Calculated properties

Rb2LiCdF6 (space group Fm-3m), -1% biaxial strain in the (001) plane by PET-MAD-S 1.6 (machine-learned potential) => V/N 14.7 Å³ per atom
BF₂ (space group P2₁/c), external pressure of 0.5 GPa by r2SCAN+D3(BJ) => V/N 12.0 Å³ per atom; vs experiment: BF2 (P21/c) at ambient pressure: volume = 14.07 Å³/atom (diffraction)
BiOF (bismuth oxyfluoride) (space group R3̄m) by PET-MAD-S 1.6 (machine-learned potential) => V/N 15.4 Å³ per atom; vs experiment: BiOF (P4/nmm): volume = 14.57 Å³/atom (diffraction)
RbKCl2F12 (space group R-3), -1% biaxial strain in the (11-20) plane by DFT (PBEsol) => V/N 14.8 Å³ per atom
Hf₃O₁₂Pb₄Ru (space group P4/mmm) by SevenNet-0 (machine-learned potential) => V/N 14.0 Å³ per atom
HfMoS₂Te₂ (space group P6̄m2) by r2SCAN+rVV10 => V/N 22.4 Å³ per atom
BiSbTe₃ (space group Cc) by MACE-MPA-0 (machine-learned potential) => V/N 35.6 Å³ per atom
Ru4RhNi (space group P3m1), at 2.5 GPa by PET-OMat-S (machine-learned potential) => V/N 13.3 Å³ per atom
S₂TiV (space group P312) by r2SCAN meta-GGA => V/N 14.1 Å³ per atom
ordered GeS₀.₂₅Se₀.₇₅ (space group Pm), +2% [010] uniaxial strain by DFT-LDA (remark: doubtful: it relaxed to a cell whose proportions differ from the given one's by over 8%) => V/N 21.7 Å³ per atom
Cu₂ZnSnS₄ (CZTS) (space group I4̄) by r2SCAN meta-GGA => V/N 19.8 Å³ per atom; vs experiment: volume = 20.02 Å³/atom (293 K, diffraction)
Ge₇Si₂Sn₃ (space group Cm) by rev-vdW-DF2 => V/N 26.3 Å³ per atom
BrCa₄HP₂ (space group R3̄m) by DFT (PBEsol) => V/N 23.6 Å³ per atom
Al₂Ru (space group I4/mmm) by r2SCAN meta-GGA => V/N 13.7 Å³ per atom
cubic Laves phase lanthanum dialuminide by DFT (PBEsol) => V/N 21.8 Å³ per atom
As₃PSe₂Te₄ (space group Cm) by rVV10 => V/N 27.6 Å³ per atom